Computed values

PBE run on 3C-silicon carbide in #216, under uniaxial strain of +1.5% in the [110] direction finished: volume = 10.6 Å³/atom; vs experiment: unstrained SiC (F-43m): volume 10.35 Å³/atom (diffraction)
PET-OMat-S (machine-learned potential) run on Al3Ga3Fe2 in #10, (001) plane strained biaxially by +0.5% finished: volume = 16.0 Å³/atom
PBEsol run on face-centered cubic cadmium metal finished: volume = 20.7 Å³/atom; vs experiment: Cd (P63/mmc): volume 21.59 Å³/atom (diffraction)
rigid-ion Morse (force field) run on GeSiO4 in #109, under uniaxial strain of -1% in the [110] direction finished: volume = 8.9 Å³/atom
PET-OMat-S (machine-learned potential) run on 3C-elemental silver finished: volume = 17.9 Å³/atom; vs experiment: volume 16.87 Å³/atom (diffraction)
PBE run on cubic barium plumbate in #221 finished: volume = 16.5 Å³/atom; vs experiment: BaPbO3 (C2/m): volume 15.47 Å³/atom (diffraction)
PBE+rVV10L run on trigonal Te in P3121 finished: volume = 33.4 Å³/atom; vs experiment: volume 33.94 Å³/atom (diffraction)
PBEsol run on GeSi3 in #156, (0001) plane strained biaxially by +1.2% finished: volume = 21.0 Å³/atom